* Hg3ZnCl4 [P-1]: r2SCAN+D4 density ρ 6.39 g cm⁻³, ΔE vs. competing phases 23 meV/atom
* tetragonal Fe$_2$La$_2$O$_3$Te$_2$ [I4/mmm, no. 139]: r2SCAN density ρ 6.58 g cm⁻³, cohesive energy E$_c$ 5.46 eV per atom
* tetragonal BeB$_2$O$_4$ [I$\bar{4}$, no. 82]: PBE enthalpy of formation -2.43 eV per atom
* rhombohedral ScCl (scandium(I) chloride) [R$\bar{3}$m, no. 166]: r2SCAN largest atomic magnetic moment 0.39 μ_B, volume magnetization μ$_{0M}$ 0.21 T, abs(P(E$_F$)) 75 %, ferromagnetic stabilization energy relative to the lowest competing magnetic order 0.0 meV per magnetic atom
* trigonal TiCl$_2$ (titanium(II) chloride) [P$\bar{3}$m1, no. 164]: r2SCAN+U enthalpy of formation -1.87 eV per atom; vs lab value: formation enthalpy -513.8 kJ/mol (298 K)
* trigonal Hf$_2$SiS$_6$ [P$\bar{3}$1m, no. 162]: r2SCAN+D4 net magnetic moment μ 0.00 Bohr magnetons per atom
* orthorhombic Ni$_3$Th$_2$Si$_2$ [Cmcm, no. 63]: r2SCAN net magnetic moment μ 0.00 Bohr magnetons per atom
* orthorhombic CsFeI$_4$ (caesium tetraiodoferrate(III)) [Pnma, no. 62]: r2SCAN+U+rVV10 density ρ 4.22 g cm⁻³, ΔE vs. competing phases 49 meV/atom
* MgSe [P42/mnm]: r2SCAN enthalpy of formation -1.44 eV per atom; vs lab value: MgSe (Fm-3m): formation enthalpy -293 kJ/mol (powder, tabulated experimental enthalpy)
* TcSe2O6 [Imm2]: HSE06 theoretical smallest direct gap 2.40 eV
* triclinic TcReTe$_4$ [P$\bar{1}$, no. 2]: r2SCAN+rVV10 theoretical band gap 0.33 eV
* orthorhombic Ga$_2$Eu [Cmmm, no. 65]: r2SCAN enthalpy of formation -0.62 eV per atom
* K5Ti3O8 [P-1]: r2SCAN+rVV10 average volume per atom 18.2 Å3/atom
* cubic ScTlRb$_2$I$_6$ [Fm$\bar{3}$m, no. 225]: HSEsol theoretical smallest direct gap 3.31 eV, bandgap calculated with spin–orbit coupling (SOC) 3.06 eV, density ρ 4.28 g cm⁻³, ΔE vs. competing phases 55 meV/atom
* CaCu5-type Co$_5$Y: PBE enthalpy of formation -0.11 eV per atom
* ScVO3 [Pnma]: r2SCAN+rVV10 density ρ 4.70 g cm⁻³, ΔE vs. competing phases 31 meV/atom, cohesive energy E$_c$ 6.82 eV per atom
* tetragonal Be$_2$YLiF$_8$ [I$\bar{4}$m2, no. 119]: DD-r2SCANH with spin-orbit coupling DD-r²SCANH direct–fundamental gap difference E$_g$,dir − E$_g$ 0.00 eV
* monoclinic U$_8$C$_7$As$_4$ [P2/m, no. 10], temperature: 1200: PET-OMat mean α$_L$ (300–1200 K) from uMLIP molecular dynamics 9.9 ppm/K, max-to-min spread Δα of the unit-cell axial expansivities between 300 and 1200 K in MD simulations using a universal potential 2.2 ppm/K
* triclinic MnCrO$_4$ (manganese(II) chromate) [P1, no. 1]: r2SCAN+U average volume per atom 9.6 Å3/atom; vs lab value: MnCrO4 (Cmcm): volume 12.84 Å³/atom (298 K, diffraction)
* orthorhombic VNiF$_4$ [Cmmm, no. 65], start: HSE06: spin-polarised G0W0 from HSE06 (with PBE+U's spin-orbit coupling added) SOC-corrected G₀W₀ bandgap (HSE06 starting point) 5.05 eV, energy separation between spin-up and spin-down conduction band minima from one-shot GW on HSE06 with spin-orbit interaction 0.07 eV, offset of the lowest unoccupied d level above the conduction band edge from HSE06-based G₀W₀ including spin-orbit coupling 0.20 eV
* BaScF5 [P4/nmm]: r2SCAN+rVV10 enthalpy of formation -4.25 eV per atom
* Th(BH4)4 [I422]: r2SCAN+rVV10 net magnetic moment μ 0.00 Bohr magnetons per atom
* cubic Li$_2$BeF$_4$ (dilithium tetrafluoroberyllate) [Fd$\bar{3}$m, no. 227]: r2SCAN density ρ 2.85 g cm⁻³, cohesive energy E$_c$ 4.82 eV per atom
* trigonal NbTa$_3$B$_4$S$_2$ [P3m1, no. 156]: r2SCAN+rVV10 largest atomic magnetic moment 0.15 μ_B, volume magnetization μ$_{0M}$ 0.06 T, abs(P(E$_F$)) 39 %, ferromagnetic stabilization energy relative to the lowest competing magnetic order 0.0 meV per magnetic atom
* orthorhombic ThPO$_4$Cl [Pbcm, no. 57]: r2SCAN+rVV10 theoretical smallest direct gap 4.16 eV
* TiI2F2 [I4/mmm]: r2SCAN+D4 net magnetic moment μ 0.00 Bohr magnetons per atom
* tetragonal Hf$_3$Te$_2$ [I4/mmm, no. 139]: PBE enthalpy of formation -0.60 eV per atom
* trigonal Al$_3$NaGe$_2$O$_9$ [P$\bar{3}$, no. 147]: r2SCAN net magnetic moment μ 0.00 Bohr magnetons per atom
* Rb2AlF5 [P4/mmm]: r2SCAN net magnetic moment μ 0.00 Bohr magnetons per atom
* GdRhPd5Bi [P4/mmm]: r2SCAN largest atomic magnetic moment 7.01 μ_B, volume magnetization μ$_{0M}$ 0.00 T, abs(P(E$_F$)) 0.0 %, ferromagnetic stabilization energy relative to the lowest competing magnetic order -1 meV per magnetic atom
* monoclinic CrCuF$_6$ [P2/c, no. 13]: r2SCAN+U largest atomic magnetic moment 2.22 μ_B, volume magnetization μ$_{0M}$ 0.00 T
* monoclinic CoSr$_2$O$_3$ [C2/m, no. 12]: r2SCAN+U density ρ 5.28 g cm⁻³, ΔE vs. competing phases 3 meV/atom